{"compound": "ordered In0.5Ga0.5N", "space_group": "P3m1, No. 156", "system": "at a pressure of 6 GPa", "method": "LDA", "mean atomic volume [A^3/atom]": 12.8}
{"compound": "Ru", "space_group": "Fm-3m, No. 225", "method": "PBE", "mean atomic volume [A^3/atom]": 13.8, "expt.": "Ru (P63/mmc): volume 13.57 Å³/atom (diffraction)"}
{"compound": "Cs2SnI6 double perovskite", "system": "(110) plane strained biaxially by -0.5%", "method": "PBE+D3", "mean atomic volume [A^3/atom]": 47.0, "expt.": "unstrained Cs2SnI6 (Fm-3m): volume 43.67 Å³/atom (293 K, diffraction)"}
{"compound": "orthorhombic tridymite (SiO2)", "space_group": "C2221, No. 20", "system": "[010] axis strained uniaxially by -3%", "method": "rigid-ion Morse (force field)", "remark": "doubtful: it relaxed to a cell whose proportions differ from the given one's by over 8%", "mean atomic volume [A^3/atom]": 14.7, "expt.": "unstrained SiO2 (C2221): volume 15.08 Å³/atom (diffraction)"}
{"compound": "In3As2Sb", "space_group": "P3m1, No. 156", "method": "LDA", "mean atomic volume [A^3/atom]": 29.6}
{"compound": "ordered Ga0.5Al0.5P0.25As0.75", "space_group": "P-4m2, No. 115", "system": "(001) plane strained biaxially by +0.5%", "method": "PBEsol", "mean atomic volume [A^3/atom]": 22.2}
{"compound": "WN", "space_group": "P63/mmc, No. 194", "method": "rev-vdW-DF2", "mean atomic volume [A^3/atom]": 10.1, "expt.": "WN (P-6m2): volume 10.23 Å³/atom (diffraction)"}
{"compound": "ZrPb", "space_group": "Pnma, No. 62", "method": "PBEsol", "mean atomic volume [A^3/atom]": 23.7}
{"compound": "PtCuAl", "space_group": "F-43m", "method": "r2SCAN", "mean atomic volume [A^3/atom]": 16.5}
{"compound": "ordered Ba0.5Ca0.5NbO3", "space_group": "P4/mmm, No. 123", "method": "MACE-MPA-0 (machine-learned potential)", "mean atomic volume [A^3/atom]": 13.7}
{"compound": "B2 NiSi", "space_group": "Pm-3m", "method": "GFN1-xTB (tight binding)", "mean atomic volume [A^3/atom]": 13.0, "expt.": "NiSi (Pnma): volume 12.15 Å³/atom (diffraction)"}
{"compound": "MnFeCo6", "space_group": "P4/mmm, No. 123", "method": "PBEsol", "remark": "doubtful", "mean atomic volume [A^3/atom]": 10.4}